Calculated properties

| Crystal | Space group | Case | experiment | Theory | Remark | Result |
|---|---|---|---|---|---|---|
| Y$_4$AsTe$_3$(100) surface | I4/mmm, tetragonal | 6.0 Å film | - | rev-vdW-DF2 | - | work function Φ 3.48 eV |
| HgAg$_2$SiS$_4$ | Pmn2$_1$, orthorhombic | - | - | PBEsol | - | median optical excitation energy 4.696 eV |
| Sr4PSbI2 | P2/m | - | - | PBEsol | - | cell volume per atom 36.0 Å^3/atom |
| NiPt$_3$RhW(010) surface | Cmcm, orthorhombic | 14.0 Å film | - | PET-OMat-S (machine-learned potential) | - | surface formation energy 1.39 J/m2 |
| Al$_6$CuCo$_5$ | Cmmm, orthorhombic | manganese on the cobalt site (site 3 of 3), 20% Mn | - | rVV10 | - | electronic DOS in a window of about ±0.4 eV centered on the Fermi energy 0.583 states/eV per atom; spin polarisation of the electronic states near the Fermi level 6.47 %; total spin moment per cell 0.501 μ_B; max. atomic spin moment m$_s$ 0.332 μ_B |
| Co$_2$Ir$_2$Ru | P$\bar{3}$m1, trigonal | - | - | LDA | - | electronic DOS in a window of about ±0.2 eV centered on the Fermi energy 0.967 states/eV per atom; spin polarisation of the electronic states near the Fermi level -9.87 %; max. atomic spin moment m$_s$ 1.499 μ_B |
| Zn$_2$SeTe | P3m1, trigonal | neutral zinc vacancy (site 4 of 8), 48-atom cell, from the pure elements | - | BEEF-vdW | doubtful: it includes the strain energy of another functional's geometry | E$_{form}$ 2.91 eV |
| AlGa$_3$Ir$_4$ | P4/mmm, tetragonal | neutral iridium-on-aluminum antisite defect, 32-atom cell | - | r²SCAN+SOC | - | electronic DOS in a window of about ±0.4 eV centered on the Fermi energy 0.383 states/eV per atom |
| MnWTa$_2$ | Fm$\bar{3}$m, cubic | - | - | HSE06 | - | Poisson's ratio (Voigt–Reuss–Hill average) 0.320 |
| hawleyite (cadmium(II) sulfide) | - | germanium on the sulfur site, 1 in 16 | - | LDA | doubtful: it includes the strain energy of another functional's geometry | substitutional energy 4.02 eV |
| Pt$_5$Rh$_2$Mo$_2$ | C2/m, monoclinic | - | - | PET-MAD-S 1.6 (machine-learned potential) | - | G$_{VRH}$ 111.5 GPa; polycrystalline Young's modulus (Hill) 290.4 GPa; Poisson's ratio (Voigt–Reuss–Hill average) 0.302; longitudinal wave velocity of the polycrystalline aggregate 4.810 km/s; shear sound speed (polycrystalline) 2.561 km/s; Θ$_D$ (elastic) 346.2 K |
| VNiNa$_2$F$_7$ | Imma, orthorhombic | neutral fluorine vacancy (next to 1 V), 44-atom cell | - | r²SCAN+rVV10 | not the ground state | total spin moment per cell 17 μ_B; max. atomic spin moment m$_s$ 2.111 μ_B |
| Pt$_{14}$CrMo | P4/mmm, tetragonal | neutral chromium-on-platinum antisite defect (site 3 of 5), 32-atom cell, from the pure elements | - | r²SCAN+rVV10 | - | E$_{form}$ -0.79 eV |
| GeBiGaTe$_4$ | C2/m, monoclinic | freestanding sheet, 2 layers | - | rVV10 | - | conduction band minimum below the vacuum level 4.82 eV |
| Cu$_2$PdSc$_4$Mg | R$\bar{3}$m, rhombohedral | - | - | optPBE-vdW | doubtful: it includes the strain energy of another functional's geometry | formation energy from the elements -0.37 eV/atom |
| Ti$_6$CN$_2$ | P4$_2$/mnm, tetragonal | - | - | vdW-DF2 | - | electronic DOS in a window of about ±0.4 eV centered on the Fermi energy 0.604 states/eV per atom |
| CaMgLa2 | P4mm | (110) surface, 5.2 Å film | - | r2SCAN | - | mean nearest-neighbour distance 3.290 Å; distance between the top and bottom atomic planes of the slab 2.944 Å; shortest interatomic distance 3.259 Å |
| BiSb$_3$Te$_6$(010) surface | P2$_1$/m, monoclinic | 6.4 Å film | bulk BiSb3Te6 (alloy, R-3m): band gap = 0.17 eV (FTIR absorption edge) | HSE06 | doubtful | calculated band-gap energy 0.40 eV |
| W$_2$SSe$_3$ | Imm2, orthorhombic | - | - | HSE06+D3(BJ) | - | calculated largest eigenvalue gap in the neighborhood of the Fermi level 1.471 eV; calculated gap between the highest occupied and lowest unoccupied levels 1.471 eV |
| Al$_4$P$_3$N | Pm$\bar{3}$m, cubic | - | - | PBEsol | doubtful: the cell and its end members may not have kept one structure | ΔE$_{mix}$ vs. Fm$\bar{3}$m AlN and Fm$\bar{3}$m AlP 383.9 meV atom⁻¹ |
| Nb$_2$HfP(010) surface | Cmcm, orthorhombic | 4.9 Å film | - | r²SCAN+SOC | doubtful | electronic DOS in a window of about ±0.2 eV centered on the Fermi energy 1.069 states/eV per atom |
| Ba9BiAs2O3 | P-3m1 | - | - | r2SCAN | - | calculated band-gap energy 0.00 eV |
| Ga$_6$PtSr | P4/mmm, tetragonal | neutral gallium vacancy (9-fold site), 32-atom cell, from the pure elements | - | PET-MAD-S 1.6 (machine-learned potential) | - | E$_{form}$ 1.44 eV |
| PdPt$_2$(110) surface | I4/mmm, tetragonal | 5.9 Å film | - | LDA | - | electronic DOS in a window of about ±0.2 eV centered on the Fermi energy 2.062 states/eV per atom |